DFT results

| Compound | Symmetry | Theory | Result | measured |
|---|---|---|---|---|
| chalcopyrite-ordered GaInAs2 | - | Boltzmann equation in r2SCAN+rVV10 | ratio of coherence conductivity κ_c to total lattice thermal conductivity κ_L at 300 K (BTE with the r2SCAN functional) 1.02 %; κ_ph anisotropy ratio (max/min, 300 K, r2SCAN-BTE) 1.13; r2SCAN BTE phonon thermal conductivity κ_ph in the direction of poorest heat conduction at 300 K 15.34 W/mK; ⟨Γ/ω⟩ (phonon BTE, r2SCAN, 300 K) 0.79 %; isotropically averaged lattice contribution to the thermal conductivity at 300 K (vdW-corrected r2SCAN) 16.6 W/mK | In0.5Ga0.5As (alloy, F-43m): thermal conductivity 0.05 W/(cm K) (polycrystal, lattice part, minimum of the alloy series) |
| HgMg2BiNa7TeO12 | #5 | Boltzmann equation in r2SCAN | ratio of coherence conductivity κ_c to total lattice thermal conductivity κ_L at 300 K (BTE with the r2SCAN functional) 20.37 %; κ_ph anisotropy ratio (max/min, 300 K, r2SCAN-BTE) 2.32; r2SCAN BTE phonon thermal conductivity κ_ph in the direction of poorest heat conduction at 300 K 1.17 W/mK; mean relative phonon linewidth at 300 K (r2SCAN) 3.0 %; lattice thermal conductivity (κ_xx + κ_yy + κ_zz)/3 at 300 K in r2SCAN 2.1 W/mK | - |
| LiSrAlF6 (LiSAF) | #163 | Boltzmann equation in r2SCAN | ratio of coherence conductivity κ_c to total lattice thermal conductivity κ_L at 300 K (BTE with the r2SCAN functional) 22.00 %; κ_ph anisotropy ratio (max/min, 300 K, r2SCAN-BTE) 1.09; r2SCAN BTE phonon thermal conductivity κ_ph in the direction of poorest heat conduction at 300 K 2.32 W/mK; ⟨Γ/ω⟩ (phonon BTE, r2SCAN, 300 K) 6.10 %; lattice thermal conductivity (κ_xx + κ_yy + κ_zz)/3 at 300 K in r2SCAN 2.4 W/mK | thermal conductivity 3.3 W/(m K) (trigonal, 300 K) |
| Y2GeO5 (yttrium oxyorthogermanate) | #15 | Boltzmann equation in r2SCAN | ratio of coherence conductivity κ_c to total lattice thermal conductivity κ_L at 300 K (BTE with the r2SCAN functional) 16.62 %; κ_ph anisotropy ratio (max/min, 300 K, r2SCAN-BTE) 1.12; r2SCAN BTE phonon thermal conductivity κ_ph in the direction of poorest heat conduction at 300 K 3.02 W/mK; ⟨Γ/ω⟩ (phonon BTE, r2SCAN, 300 K) 2.17 %; lattice thermal conductivity (κ_xx + κ_yy + κ_zz)/3 at 300 K in r2SCAN 3.2 W/mK | - |
| InCsSi7Te12 | #1 | Boltzmann equation in r2SCAN | ratio of coherence conductivity κ_c to total lattice thermal conductivity κ_L at 300 K (BTE with the r2SCAN functional) 56.75 %; κ_ph anisotropy ratio (max/min, 300 K, r2SCAN-BTE) 1.13; r2SCAN BTE phonon thermal conductivity κ_ph in the direction of poorest heat conduction at 300 K 0.15 W/mK; ⟨Γ/ω⟩ (phonon BTE, r2SCAN, 300 K) 6.18 %; lattice thermal conductivity (κ_xx + κ_yy + κ_zz)/3 at 300 K in r2SCAN 0.16 W/mK | - |
| WTa2Dy2CaN6 | #62 | Boltzmann equation in r2SCAN | ratio of coherence conductivity κ_c to total lattice thermal conductivity κ_L at 300 K (BTE with the r2SCAN functional) 3.67 %; ⟨Γ/ω⟩ (phonon BTE, r2SCAN, 300 K) 0.87 % | - |
| HfTiO4 | P-1 | Boltzmann equation in r2SCAN | ratio of coherence conductivity κ_c to total lattice thermal conductivity κ_L at 300 K (BTE with the r2SCAN functional) 7.87 %; κ_ph anisotropy ratio (max/min, 300 K, r2SCAN-BTE) 1.58; r2SCAN BTE phonon thermal conductivity κ_ph in the direction of poorest heat conduction at 300 K 3.95 W/mK; ⟨Γ/ω⟩ (phonon BTE, r2SCAN, 300 K) 2.32 %; lattice thermal conductivity (κ_xx + κ_yy + κ_zz)/3 at 300 K in r2SCAN 5.4 W/mK | - |
| SnZnP2O7 | #2 | Boltzmann equation in r2SCAN | ratio of coherence conductivity κ_c to total lattice thermal conductivity κ_L at 300 K (BTE with the r2SCAN functional) 22.01 %; r2SCAN anisotropy ratio (max/min) of the lattice thermal conductivity κ_L at 300 K 2; r2SCAN phonon thermal conductivity κ_ph in the direction of poorest heat conduction at 300 K 1.07 W/mK; mean relative phonon linewidth at 300 K (r2SCAN) 3.8 %; average κ_L at 300 K (BTE, r2SCAN) 1.48 W/mK | - |
| Fe2YLuLi2H12 | #115 | Boltzmann equation in r2SCAN | ratio of coherence conductivity κ_c to total lattice thermal conductivity κ_L at 300 K (BTE with the r2SCAN functional) 5.00 %; κ_ph anisotropy ratio (max/min, 300 K, r2SCAN-BTE) 1.22; r2SCAN BTE phonon thermal conductivity κ_ph in the direction of poorest heat conduction at 300 K 4.31 W/mK; mean relative phonon linewidth at 300 K (r2SCAN) 4.7 %; lattice thermal conductivity (κ_xx + κ_yy + κ_zz)/3 at 300 K in r2SCAN 4.95 W/mK | - |
| BiSnRb | #186 | Boltzmann equation in r2SCAN | ratio of coherence conductivity κ_c to total lattice thermal conductivity κ_L at 300 K (BTE with the r2SCAN functional) 3.44 %; κ_ph anisotropy ratio (max/min, 300 K, r2SCAN-BTE) 1.43; r2SCAN BTE phonon thermal conductivity κ_ph in the direction of poorest heat conduction at 300 K 1.13 W/mK; ⟨Γ/ω⟩ (phonon BTE, r2SCAN, 300 K) 2.00 %; lattice thermal conductivity (κ_xx + κ_yy + κ_zz)/3 at 300 K in r2SCAN 1.45 W/mK | - |
| CaSb2Te4 | R-3m | Boltzmann equation in r2SCAN+rVV10 | ratio of coherence conductivity κ_c to total lattice thermal conductivity κ_L at 300 K (BTE with the r2SCAN functional) 6.19 %; κ_ph anisotropy ratio (max/min, 300 K, r2SCAN-BTE) 2.97; r2SCAN BTE phonon thermal conductivity κ_ph in the direction of poorest heat conduction at 300 K 0.90 W/mK; ⟨Γ/ω⟩ (phonon BTE, r2SCAN, 300 K) 1.86 %; average κ_L at 300 K (BTE, r2SCAN) 2.09 W/mK | - |
| Cd2SnSiAs4 | I-4 | Boltzmann equation in r2SCAN+rVV10 | ratio of coherence conductivity κ_c to total lattice thermal conductivity κ_L at 300 K (BTE with the r2SCAN functional) 1.23 %; κ_ph anisotropy ratio (max/min, 300 K, r2SCAN-BTE) 1.09; r2SCAN BTE phonon thermal conductivity κ_ph in the direction of poorest heat conduction at 300 K 5.70 W/mK; ⟨Γ/ω⟩ (phonon BTE, r2SCAN, 300 K) 1.27 %; isotropically averaged lattice contribution to the thermal conductivity at 300 K (vdW-corrected r2SCAN) 6 W/mK | - |
| SnZr3O8 | #215 | Boltzmann equation in r2SCAN | ratio of coherence conductivity κ_c to total lattice thermal conductivity κ_L at 300 K (BTE with the r2SCAN functional) 16.07 %; κ_ph anisotropy ratio (max/min, 300 K, r2SCAN-BTE) 1.00; r2SCAN phonon thermal conductivity κ_ph in the direction of poorest heat conduction at 300 K 4.20 W/mK; ⟨Γ/ω⟩ (phonon BTE, r2SCAN, 300 K) 3.52 %; average κ_L at 300 K (BTE, r2SCAN) 4.17 W/mK | - |
| wurtzite-derived beryllium silicon nitride | - | Boltzmann equation in r2SCAN | ratio of coherence conductivity κ_c to total lattice thermal conductivity κ_L at 300 K (BTE with the r2SCAN functional) 0.18 %; κ_ph anisotropy ratio (max/min, 300 K, r2SCAN-BTE) 1.05; r2SCAN BTE phonon thermal conductivity κ_ph in the direction of poorest heat conduction at 300 K 144.67 W/mK; ⟨Γ/ω⟩ (phonon BTE, r2SCAN, 300 K) 0.16 %; average κ_L at 300 K (BTE, r2SCAN) 149.10 W/mK; average lattice thermal conductivity at 300 K for a grain size of 20 nm (r2SCAN) 21.6 W/mK | - |
| In2Cu2Te3S | #5 | Boltzmann equation in r2SCAN+rVV10 | ratio of coherence conductivity κ_c to total lattice thermal conductivity κ_L at 300 K (BTE with the r2SCAN functional) 1.27 %; κ_ph anisotropy ratio (max/min, 300 K, r2SCAN-BTE) 1.08; r2SCAN BTE phonon thermal conductivity κ_ph in the direction of poorest heat conduction at 300 K 5.40 W/mK; ⟨Γ/ω⟩ (phonon BTE, r2SCAN, 300 K) 1.62 %; isotropically averaged lattice contribution to the thermal conductivity at 300 K (vdW-corrected r2SCAN) 5.6 W/mK | - |
| Zn2HgMgSe4 | #121 | Boltzmann equation in r2SCAN+rVV10 | ratio of coherence conductivity κ_c to total lattice thermal conductivity κ_L at 300 K (BTE with the r2SCAN functional) 4.46 %; κ_ph anisotropy ratio (max/min, 300 K, r2SCAN-BTE) 1.31; r2SCAN BTE phonon thermal conductivity κ_ph in the direction of poorest heat conduction at 300 K 1.97 W/mK; ⟨Γ/ω⟩ (phonon BTE, r2SCAN, 300 K) 2.30 %; average κ_L at 300 K (BTE, r2SCAN) 2.38 W/mK | - |
| TiRu2Ge | #123 | Boltzmann equation in r2SCAN | ratio of coherence conductivity κ_c to total lattice thermal conductivity κ_L at 300 K (BTE with the r2SCAN functional) 1.00 %; ⟨Γ/ω⟩ (phonon BTE, r2SCAN, 300 K) 0.60 % | - |
| AlSiP | #156 | Boltzmann equation in r2SCAN+rVV10 | ratio of coherence conductivity κ_c to total lattice thermal conductivity κ_L at 300 K (BTE with the r2SCAN functional) 0.42 %; κ_ph anisotropy ratio (max/min, 300 K, r2SCAN-BTE) 1.22; r2SCAN BTE phonon thermal conductivity κ_ph in the direction of poorest heat conduction at 300 K 75.72 W/mK; ⟨Γ/ω⟩ (phonon BTE, r2SCAN, 300 K) 0.32 %; average κ_L at 300 K (BTE, r2SCAN) 86.75 W/mK; mean phonon thermal conductivity κ_ph at 300 K and 20 nm grain size calculated using r2SCAN with van der Waals corrections 12.2 W/mK | - |
| Re2WHfN6 | #63 | Boltzmann equation in r2SCAN | ratio of coherence conductivity κ_c to total lattice thermal conductivity κ_L at 300 K (BTE with the r2SCAN functional) 0.90 %; κ_ph anisotropy ratio (max/min, 300 K, r2SCAN-BTE) 4.17; r2SCAN BTE phonon thermal conductivity κ_ph in the direction of poorest heat conduction at 300 K 11.00 W/mK; ⟨Γ/ω⟩ (phonon BTE, r2SCAN, 300 K) 0.44 %; lattice thermal conductivity (κ_xx + κ_yy + κ_zz)/3 at 300 K in r2SCAN 32.8 W/mK | - |
| macedonite (lead titanate) | - | Boltzmann equation in r2SCAN | ratio of coherence conductivity κ_c to total lattice thermal conductivity κ_L at 300 K (BTE with the r2SCAN functional) 6.50 %; κ_ph anisotropy ratio (max/min, 300 K, r2SCAN-BTE) 1.81; r2SCAN BTE phonon thermal conductivity κ_ph in the direction of poorest heat conduction at 300 K 3.69 W/mK; ⟨Γ/ω⟩ (phonon BTE, r2SCAN, 300 K) 3.49 %; lattice thermal conductivity (κ_xx + κ_yy + κ_zz)/3 at 300 K in r2SCAN 5.7 W/mK | thermal conductivity 5.03 W/(m K) (300 K) |
| SnBeCu2Te4 | #82 | Boltzmann equation in r2SCAN+rVV10 | ratio of coherence conductivity κ_c to total lattice thermal conductivity κ_L at 300 K (BTE with the r2SCAN functional) 1.00 %; κ_L,max/κ_L,min (r2SCAN+vdW, 300 K) 1.2; lattice thermal conductivity along the least conductive direction at 300 K (dispersion-corrected r2SCAN) 8.34 W/mK; r2SCAN+vdW average phonon linewidth-to-frequency ratio at 300 K 1.0 %; average κ_L at 300 K (BTE, r2SCAN) 9.31 W/mK | - |
| Sn7Ti3O20 | #65 | Boltzmann equation in r2SCAN | ratio of coherence conductivity κ_c to total lattice thermal conductivity κ_L at 300 K (BTE with the r2SCAN functional) 5.15 %; κ_ph anisotropy ratio (max/min, 300 K, r2SCAN-BTE) 1.28; r2SCAN phonon thermal conductivity κ_ph in the direction of poorest heat conduction at 300 K 14.6 W/mK; ⟨Γ/ω⟩ (phonon BTE, r2SCAN, 300 K) 1.45 %; average κ_L at 300 K (BTE, r2SCAN) 16.18 W/mK | - |
| Be8GeSi2As2Se7 | #31 | Boltzmann equation in r2SCAN | ratio of coherence conductivity κ_c to total lattice thermal conductivity κ_L at 300 K (BTE with the r2SCAN functional) 1.05 %; ⟨Γ/ω⟩ (phonon BTE, r2SCAN, 300 K) 0.25 %; lattice thermal conductivity (κ_xx + κ_yy + κ_zz)/3 at 300 K in r2SCAN 46.5 W/mK | - |
| monoclinic arsenic triselenide | #14 | Boltzmann equation in r2SCAN+rVV10 | ratio of coherence conductivity κ_c to total lattice thermal conductivity κ_L at 300 K (BTE with the r2SCAN functional) 4.00 %; κ_L,max/κ_L,min (r2SCAN+vdW, 300 K) 4.8; r2SCAN BTE phonon thermal conductivity κ_ph in the direction of poorest heat conduction at 300 K 0.69 W/mK; r2SCAN+vdW average phonon linewidth-to-frequency ratio at 300 K 1.2 %; average κ_L at 300 K (BTE, r2SCAN) 1.90 W/mK | As2Se3 (phase not stated): thermal conductivity 1.4 W/(m K) (polycrystal, 300 K, approximate value) |
| CuIn3P2Te2 | P-4m2 | Boltzmann equation in r2SCAN+rVV10 | ratio of coherence conductivity κ_c to total lattice thermal conductivity κ_L at 300 K (BTE with the r2SCAN functional) 0.46 %; κ_ph anisotropy ratio (max/min, 300 K, r2SCAN-BTE) 1.58; r2SCAN BTE phonon thermal conductivity κ_ph in the direction of poorest heat conduction at 300 K 7.88 W/mK; ⟨Γ/ω⟩ (phonon BTE, r2SCAN, 300 K) 0.80 %; isotropically averaged lattice contribution to the thermal conductivity at 300 K (vdW-corrected r2SCAN) 10.93 W/mK | - |
| GaBeCuSe3 | #8 | Boltzmann equation in r2SCAN | ratio of coherence conductivity κ_c to total lattice thermal conductivity κ_L at 300 K (BTE with the r2SCAN functional) 0.65 %; κ_ph anisotropy ratio (max/min, 300 K, r2SCAN-BTE) 1.31; r2SCAN BTE phonon thermal conductivity κ_ph in the direction of poorest heat conduction at 300 K 9.31 W/mK; ⟨Γ/ω⟩ (phonon BTE, r2SCAN, 300 K) 1.24 %; average κ_L at 300 K (BTE, r2SCAN) 10.68 W/mK | - |
| Bi2MgO6 | P42/mnm | Boltzmann equation in r2SCAN | ratio of coherence conductivity κ_c to total lattice thermal conductivity κ_L at 300 K (BTE with the r2SCAN functional) 1.83 %; r2SCAN anisotropy ratio (max/min) of the lattice thermal conductivity κ_L at 300 K 1; r2SCAN phonon thermal conductivity κ_ph in the direction of poorest heat conduction at 300 K 13.26 W/mK; mean relative phonon linewidth at 300 K (r2SCAN) 1.2 %; average κ_L at 300 K (BTE, r2SCAN) 13.44 W/mK | - |
| Be2Si2AsP3 | #5 | Boltzmann equation in r2SCAN | ratio of coherence conductivity κ_c to total lattice thermal conductivity κ_L at 300 K (BTE with the r2SCAN functional) 0.06 %; κ_ph anisotropy ratio (max/min, 300 K, r2SCAN-BTE) 1.07; r2SCAN BTE phonon thermal conductivity κ_ph in the direction of poorest heat conduction at 300 K 80.44 W/mK; ⟨Γ/ω⟩ (phonon BTE, r2SCAN, 300 K) 0.24 %; lattice thermal conductivity (κ_xx + κ_yy + κ_zz)/3 at 300 K in r2SCAN 82.43 W/mK | - |
| GaIn3LiP3TeS | #5 | Boltzmann equation in r2SCAN+rVV10 | ratio of coherence conductivity κ_c to total lattice thermal conductivity κ_L at 300 K (BTE with the r2SCAN functional) 1.42 %; κ_L,max/κ_L,min (r2SCAN+vdW, 300 K) 4.4; lattice thermal conductivity along the least conductive direction at 300 K (dispersion-corrected r2SCAN) 2.53 W/mK; r2SCAN+vdW average phonon linewidth-to-frequency ratio at 300 K 0.7 %; average κ_L at 300 K (BTE, r2SCAN) 8.17 W/mK | - |
| gadolinium aluminate perovskite | #62 | Boltzmann equation in r2SCAN | ratio of coherence conductivity κ_c to total lattice thermal conductivity κ_L at 300 K (BTE with the r2SCAN functional) 6.55 %; ⟨Γ/ω⟩ (phonon BTE, r2SCAN, 300 K) 1.77 % | - |
| CdIn2GeN4 | Cmc21 | Boltzmann equation in r2SCAN | ratio of coherence conductivity κ_c to total lattice thermal conductivity κ_L at 300 K (BTE with the r2SCAN functional) 0.45 %; κ_ph anisotropy ratio (max/min, 300 K, r2SCAN-BTE) 1.20; r2SCAN BTE phonon thermal conductivity κ_ph in the direction of poorest heat conduction at 300 K 27.99 W/mK; ⟨Γ/ω⟩ (phonon BTE, r2SCAN, 300 K) 0.44 %; lattice thermal conductivity (κ_xx + κ_yy + κ_zz)/3 at 300 K in r2SCAN 30.0 W/mK | - |
| CoZnS2 | #115 | Boltzmann equation in r2SCAN | ratio of coherence conductivity κ_c to total lattice thermal conductivity κ_L at 300 K (BTE with the r2SCAN functional) 0.68 %; ⟨Γ/ω⟩ (phonon BTE, r2SCAN, 300 K) 1.28 % | - |